Computed values

RuPt [P4/mmm, No. 123]
functional: optB88-vdW
calculated band gap: 0.00 eV

BaCaW2O8 [I-4]
functional: optB86b-vdW
remark: doubtful: it includes the strain energy of another functional's geometry
mixing energy relative to CaWO₄ and BaWO₄ in the I41/a structure: 34.06 meV/atom

Sb₂Se₃, isolated sheet
functional: DFT-PBE
conduction band minimum below the vacuum level: 4.93 eV

Ga₃BP₄ [P4̄3m, No. 215]
functional: DFT-PBEsol
refractive index difference n_e − n_o: 0.000

HfO₂ [P4₂/nmc, No. 137], neutral point defect Vac_Hf, in the hafnium-rich limit, using a cell of 24 atoms
functional: DFT-PBE
formation enthalpy: 16.14 eV

BiSbSeTe2, Si substituting for Sb in a sheet, 1 in 4
functional: DFT-HSE06
remark: doubtful
conduction band minimum below the vacuum level: 4.61 eV

Ga₂Al₂SiO₈(001) [C2/m, No. 12], slab thickness = 7.5 Å
functional: DFT-PBEsol
conduction band minimum below the vacuum level: 5.06 eV

PdPtSn₈ [C222, No. 21]
functional: DFT-r2SCAN
remark: doubtful
electronic DOS in a window of about ±0.4 eV centered on the Fermi energy: 0.390 states/eV per atom

ordered GaP₀.₅As₀.₅ [P3m1, No. 156]
functional: DFT-PBEsol
ΔH_f: -0.34 eV per atom

LiH [Fm3̄m, No. 225]
functional: MACE-MPA-0 (machine-learned potential)
atomic volume: 8.0 Å3/atom
experiment: volume 8.45 Å³/atom (diffraction)

YCl₃ [C2/m, No. 12], isolated sheet, 2-layer stack
functional: DFT (LDA)
calculated band gap: 4.63 eV

rhombohedral BaTiO₃ [R3m, No. 160], neutral point defect Vac_Ti, 35 atoms/cell
functional: DFT-PBEsol
remark: doubtful
net μ_spin per cell: 4.001 Bohr magnetons